Computed values

According to r²SCAN, Ga₃RhLa (I4mm) has a density ρ of 7.578 g/cm³, an average nearest-neighbour interatomic distance of 2.617 Å, a unit-cell parameter a of 4.332 Å, a lattice parameter c of 10.53 Å and a mean radius of the first coordination shell around the gallium site of 2.611 Å.
At the r²SCAN level, TiSiO4 (Cmmm) shows a formation enthalpy of -3.04 eV atom⁻¹.
According to GLLB-SC, PbGa₂Br₆ (R3) (-3% (0001) biaxial strain) has a computed E_g (direct) of 4.223 eV.
According to HISS, AuNi₄Hf (F4̄3m) has a computed band-gap energy of 0.00 eV.
According to PET-MAD-S 1.6 (machine-learned potential), LiPbSb (F-43m) has a frequency of the lowest Γ-point optical mode (negative values denote imaginary frequencies) of 97.33 1/cm.
According to PET-OMat-S (machine-learned potential), spinel Ge₂SiN₄ has an average volume per atom of 9.6 Å³ per atom.
According to PET-OMat-S (machine-learned potential), V₃Ba₂O₉ (P2₁) (uniaxial strain ε = +1.5% along [001]) has an E(ε) − E(0) of 1.117 meV/atom and a uniaxial stress σ (positive in tension) of 1.468 GPa.
According to HSE, CuScS₂ (R3̄m) (remark: without LO-TO splitting) has a highest Γ-point phonon frequency of 428 1/cm.
According to r²SCAN, nickel germanide (NiGe) (P2₁3) (remark: without LO-TO splitting) has a highest Γ-point phonon frequency of 244 1/cm.
At the HSE level, NiCdC₂O₆ (R3̄) ((0001) biaxial strain, ε_∥ = +2%, ε_⊥ = 0) shows a computed band-gap energy of 4.92 eV.
According to rVV10, AsSeCl (C2/m) (at 2 GPa) has a longest center-to-vertex distance in the Se coordination polyhedron of 2.596 Å and a relative change in volume ΔV/V_0 of -5.681 %.
According to HSE, ramsdellite titanium dioxide (Pnma) (under 20 GPa pressure) has a computed E_g (direct) of 3.887 eV. In experiments on TiO2 (anatase, I41/amd) at ambient pressure, the smallest direct gap is 3.98 eV (experiment quoted from earlier work).